DFT results

| Formula | Symmetry | System | Method | Computed smallest direct gap [eV] | measured |
|---|---|---|---|---|---|
| NaOH | P21/m | - | PBE0@PBE | 5.947 | - |
| Y4Sc2InGaN8 | Pm, no. 6 | - | DFT-PBEsol | 0.777 | - |
| InAl3P4 | R3m, no. 160 | - | MS2 | 2.440 | - |
| SnGe3Se4 | Pm, no. 6 | - | GW (G₀W₀@PBE) | 1.095 | - |
| CdSnS2 | R3m | - | HSE06@PBE | 1.421 | - |
| Zn2As2O7 | C2/m | - | revPBE+D3(BJ) | 2.228 | - |
| cubic perovskite strontium hafnate | - | - | HSEsol | 5.581 | SrHfO3 (Pnma): band gap 6.1 eV (film, spectroscopic ellipsometry) |
| GeSi7C8 | P3m1, no. 156 | - | HSE06@PBE | 4.375 | - |
| rutile GeO2 | P42/mnm | -1% biaxial strain in the (100) plane | DFT-PBE | 1.396 | unstrained GeO2 (rutile, P42/mnm): band gap 4.68 eV (10 K, optical absorption) |
| boron nitride | Fmm2, no. 42 | - | GW (G₀W₀@PBE) | 6.219 | BN (hexagonal layered, P63/mmc): smallest direct gap 6.36 eV (film, 300 K, photocurrent excitation spectroscopy) |
| Mg2TiSiO6 | R3, no. 146 | - | HSE03 | 5.043 | - |
| massicot (lead(II) oxide) | - | +6.75% shear deformation between [001] and [100] | rVV10 | 2.012 | unstrained PbO (P4/nmm): smallest direct gap 2.84 eV (300 K, optical absorption) |
| chalcopyrite magnesium germanium phosphide | - | - | HSE06@PBE | 2.148 | MgGeP2 (sphalerite, F-43m): band gap 2.0 eV |
| Zn8S5Se3 | P3m1, no. 156 | +1% equibiaxial strain in (0001) | HSE06@PBE | 2.501 | - |
| KScZn2F8 | Cm, no. 8 | - | DFT-PBE | 4.551 | - |
| YSc2InN4 | P4mm, no. 99 | - | DFT-HSE06 | 1.416 | - |